Computed values

We ran DFT-PBEsol on Nb4Ta3Mo2 (P-3m1) and found that its mean atomic volume is 17.0 A^3/atom.

We ran MACE-MPA-0 (machine-learned potential) on Co4PtNi3 (No. 12) (-0.75% (100) biaxial strain) and found that its mean atomic volume is 11.6 A^3/atom.

We ran DFT-PBEsol on A15 V3Ir (+1.2% (110) biaxial strain) and found that its mean atomic volume is 13.5 A^3/atom. Measurements on unstrained V3Ir (Pm-3n) find a volume of 13.70 Å³/atom (diffraction).

We ran HSE06+D3 on C4H12Br4FeAs (No. 216) (under 1 GPa) and found that its mean atomic volume is 14.3 A^3/atom.

We ran PET-OMat-S (machine-learned potential) on Zr2MnZn (P4/mmm) (at 7.5 GPa) and found that its mean atomic volume is 16.4 A^3/atom.

When Sc3CuO (No. 63) (+2% uniaxial strain parallel to [100]) is calculated with PET-OMat-S (machine-learned potential), the mean atomic volume is 16.4 A^3/atom.

When Hg2Cd2STe3 (No. 47) is calculated with GAM, the mean atomic volume is 30.0 A^3/atom.

We ran r2SCAN+SOC on B20 PtAl (+0.5% uniaxial strain parallel to [110]) and found that its mean atomic volume is 14.5 A^3/atom.

We ran DFT-PBEsol on FeCoSn4 (No. 97) and found that its mean atomic volume is 17.9 A^3/atom.

When ScCo2TaO6 (No. 146) is calculated with DFT-HSE06 (remark: doubtful: the cells may be in different spin or electronic states, so their differences needn't come from the stated change), the mean atomic volume is 10.5 A^3/atom.

We ran DFT-r2SCAN on Cu3AgZn2Si2Te8 (No. 5) and found that its mean atomic volume is 27.4 A^3/atom.

We ran PET-OMat-S (machine-learned potential) on Yb4SiSe3 (No. 139) and found that its mean atomic volume is 22.8 A^3/atom.

We ran DFT-PBEsol on Ca2HfSe4 (No. 139) and found that its mean atomic volume is 27.1 A^3/atom.

We ran rVV10 on CeHI2 (No. 160) and found that its mean atomic volume is 29.3 A^3/atom.

When ordered In0.5Ga0.5As (No. 156) is calculated with DFT-PBEsol, the mean atomic volume is 25.5 A^3/atom.

We ran DFT-PBEsol on Ta12AlSi5C6 (No. 189) and found that its mean atomic volume is 13.6 A^3/atom.

When AgCuAl2S4 (No. 121) is calculated with SevenNet-l3i5 (machine-learned potential), the mean atomic volume is 20.1 A^3/atom.

When Pb3Ni2O5 (No. 65) is calculated with PET-OMat-S (machine-learned potential), the mean atomic volume is 15.2 A^3/atom.

When Ag12Bi3Sn (No. 123) is calculated with r2SCAN+D3(BJ), the mean atomic volume is 19.5 A^3/atom.

We ran rev-vdW-DF2 on LaZrN2 (No. 166) and found that its mean atomic volume is 14.5 A^3/atom.

When C28H14Cl2N4 (No. 2) (+2.25% (001) biaxial strain) is calculated with r2SCAN+D3(BJ), the mean atomic volume is 10.9 A^3/atom. Experiment gives unstrained C28H14Cl2N4 (P-1) a volume of 11.19 Å³/atom (274 K, diffraction).

When Fe3Co3Pd2 (No. 99) is calculated with MACE-MPA-0 (machine-learned potential), the mean atomic volume is 12.7 A^3/atom.

When C4H12Cl2PtS2 (P21/c) (at 0.5 GPa) is calculated with PET-MAD-S 1.6+D3(BJ) (machine-learned potential), the mean atomic volume is 10.8 A^3/atom.

When Y6Ag4AlGa (No. 12) (+0.8% (010) biaxial strain) is calculated with DFT-HSE06, the mean atomic volume is 24.2 A^3/atom.

When GaInSbAs (Pmm2) is calculated with DFT-r2SCAN, the mean atomic volume is 28.7 A^3/atom.

We ran DFT-PBEsol on MoCu (No. 221) and found that its mean atomic volume is 13.4 A^3/atom.

We ran DFT-PBEsol on Cu4AgAl5 (P4/mmm) and found that its mean atomic volume is 13.7 A^3/atom.

When SiO2 (No. 180) is calculated with DFT-PBEsol, the mean atomic volume is 14.0 A^3/atom. Measurements on SiO2 (P6222) find a volume of 13.23 Å³/atom (diffraction).

We ran SevenNet-0 (machine-learned potential) on IrNi (I41/amd) and found that its mean atomic volume is 12.7 A^3/atom.

We ran SCAN on B2 PdIn and found that its mean atomic volume is 17.2 A^3/atom.

We ran PET-OMat-S (machine-learned potential) on VTiTaSi3 (No. 44) and found that its mean atomic volume is 16.1 A^3/atom.

We ran HSE06+D3(BJ) on In4PbGe3Te4 (No. 6) (+0.75% (001) biaxial strain) and found that its mean atomic volume is 31.3 A^3/atom.